1. Cd₅CrNi₂O₈ (space group P4/mmm): SevenNet-0 (machine-learned potential) elastic stiffness constant C44 41.83 GPa, Poisson's ratio (Voigt–Reuss–Hill average) 0.367, polycrystalline longitudinal elastic wave velocity vl 5.292 km/s, isotropic aggregate VS 2.422 km/s, ΘD (elastic) 350.7 K
2. CaFeSi₂O₆ (space group C2/c), no spin: DFT-HSE06 theoretical band gap Eg 4.6 eV
3. RuPt₂AgCu₄ (space group R-3m): SevenNet-0 (machine-learned potential) mean atomic volume 14 Å^3/atom
4. Y₂ScHf₃Ir₆ (space group Immm): DFT-r2SCAN unit cell dimension a 4.535 Å, lattice constant b 7.000 Å, unit-cell edge length c 13.62 Å, theoretical density 14.68 g/cm3, average nearest-neighbor distance ⟨dNN⟩ 2.814 Å
5. C3H3N7S3 (space group P-1), at 1.5 GPa: r²SCAN+D3(BJ) (remark: doubtful: the cell isn't fully relaxed) directionally averaged hole effective mass (harmonic mean) 4.096 mₑ
6. HgSnSTe (space group P2/m), on the lattice of PbSnSTe: DFT-PBEsol D(E) averaged from about 0.2 eV below to about 0.2 eV above EF 0.357 states/eV per atom
7. Nb₂MnSe₄ (space group C2/m), spins ferromagnetic: DFT-PBEsol net spin moment 0.6 Bohr magnetons per atom
8. HfTe (space group P-6m2): DFT-HSE06 D(E) averaged from about 0.2 eV below to about 0.2 eV above EF 0.081 states/eV per atom
9. NpOI (space group P4/nmm): DFT (LDA) largest on-site spin moment 3.625 μB
10. Pt₂Te₃ (space group R-3m): r²SCAN+D3(BJ) mean atomic volume 24 Å^3/atom; vs measured: volume = 23.54 Å³/atom (diffraction)
11. Cu₄Cd₃GeBi₄ (space group P-43m): rSCAN (remark: doubtful: it includes the strain energy of another functional's geometry) E_f 0.1 eV atom⁻¹
12. Sr₂Au₃Ag₄ (space group Fmmm), +1.5% uniaxial strain along [001]: DFT-r2SCAN theoretical band gap Eg 0.0 eV
13. RuSi₂ (space group Fm-3m): DFT (LDA) D(E) averaged from about 0.2 eV below to about 0.2 eV above EF 0.725 states/eV per atom, average Fermi velocity 5.809 10⁵ m/s
14. In₄P (space group P-3m1): TM D(E) averaged from about 0.2 eV below to about 0.2 eV above EF 0.273 states/eV per atom
15. Cr3N2 (space group R-3c): SevenNet-0 (machine-learned potential) E_f -0.5 eV atom⁻¹
16. CsTcF₆ (space group R-3m), -3% biaxial strain in the (0001) plane: PET-OMat-S (machine-learned potential) energy difference ΔE with respect to the unstrained lattice 2.830 meV per atom, average in-plane stress (tensile positive) -0.868 GPa